Simulation summary

[r²SCAN] zinc-blende AlP [F-43m], -1% [111] uniaxial strain: calculated bandgap = 1.84 eV [expt.: unstrained AlP (cubic, F-43m): band gap 2.4 eV (298 K)]
[GLLB-SC] Li3Sb [Fm-3m], +1.6% uniaxial strain along [110], other dimensions held: calculated bandgap = 1.55 eV [expt.: unstrained Li3Sb (β, Fm-3m): band gap 1.25 eV]
[r²SCAN] NaHF2 [R-3m]: calculated bandgap = 7.87 eV
[PBE] YNi2B2C [I4/mmm], -3% (001) biaxial strain: calculated bandgap = 0.00 eV [expt.: unstrained YNi2B2C (I4/mmm): band gap 0 eV (a metal, no gap)]
[PBEsol] magnesium oxide (MgO): calculated bandgap = 4.65 eV [expt.: band gap 7.8 eV (magnesia)]
[GW (G0W0 from PBE)] tetragonal rutile SnO2, -1% (001) biaxial strain: calculated bandgap = 2.45 eV [expt.: SnO2 (P42/mnm): band gap 3.5 eV (n-type electrode)]
[RPBE] Hf2Au intermetallic [I4/mmm]: calculated bandgap = 0.00 eV
[PBE0@PBE] fluorite-type SrCl2 [Fm-3m], at 1.5 GPa: calculated bandgap = 7.60 eV [expt.: SrCl2 (Fm-3m) at ambient pressure: band gap 7.5 eV (Cl K and L2)]
[r²SCAN] Ti2Li [P63/mmc] (remark: doubtful: it relaxed to a cell whose proportions differ from the given one's by over 8%): calculated bandgap = 0.00 eV
[GLLB-SC] zinc-blende GaP [F-43m]: calculated bandgap = 2.51 eV [expt.: band gap 2.3 eV (zincblende, 300 K)]
[rSCAN] antifluorite Rb2S [Fm-3m]: calculated bandgap = 2.23 eV
[HSE06] matlockite-type PbFI: calculated bandgap = 2.77 eV
[r²SCAN] AlBAs2 [R3m], -0.75% (0001) biaxial strain: calculated bandgap = 0.61 eV
[HSE06@PBE] rock-salt BaSe, under 4 GPa: calculated bandgap = 2.53 eV [expt.: BaSe (Fm-3m) at ambient pressure: band gap 3.58 eV]
[HSE06@PBE] zinc gallium selenide (ZnGa2Se4) [I-4], in the unit cell of ZnGa2S4: calculated bandgap = 2.67 eV [expt.: unstrained ZnGa2Se4 (defect chalcopyrite, I-4): band gap 2.2 eV (298 K, approximate)]
[r²SCAN] hcp Zn [P63/mmc], under 20 GPa: calculated bandgap = 0.00 eV [expt.: Zn (P63/mmc) at ambient pressure: band gap 0 eV (a metal, no gap)]